* Ni$_{2}$AgSn (Fm$\bar{3}$m), in the unit cell of Ni$_{2}$PdSn: LDA D(E$_{F}$) 0.544 states/eV per atom, ⟨v$_{F}$⟩ 6.450 10⁵ m/s
* BaSr$_{2}$Sn$_{3}$O$_{9}$ (P4/mmm), (001)-plane biaxial strain: -1.5%: GGA-PBE theoretical energy band gap 1.2 eV
* CoPd (R$\bar{3}$m): GGA-PBE density of states N(E) averaged over approximately E$_{F}$ ± 0.2 eV 1.134 states/eV per atom, ⟨v$_{F}$⟩ 3.451 10⁵ m/s, spin polarization around the Fermi energy -74.80 %, highest spin magnetic moment among all atomic sites 1.958 Bohr magnetons; vs expt.: CoPd (phase not stated): ordered moment 1.97 μB (for Co, neutron diffraction)
* Li$_{4}$Sb$_{3}$Br$_{3}$ (Cm): PET-OMAD-S (machine-learned potential) wavenumber of the lowest-lying optical phonon at the Brillouin zone centre (negative if imaginary) -84.03 1/cm
* GaAlN$_{2}$ (P3m1): r²SCAN mean atomic volume 11 Å3/atom
* AuAl2 (Fm-3m), on the lattice of AuIn2: SCAN density of states N(E) averaged over approximately E$_{F}$ ± 0.2 eV 0.332 states/eV per atom, ⟨v$_{F}$⟩ 10.92 10⁵ m/s
* Ta$_{2}$O$_{5}$ (Cmmm): RPBE (remark: doubtful) CBM effective mass 0.40 m_0
* zincblende GaP: LDA K$_{0}$ 90 GPa; vs expt.: bulk modulus 88.7 GPa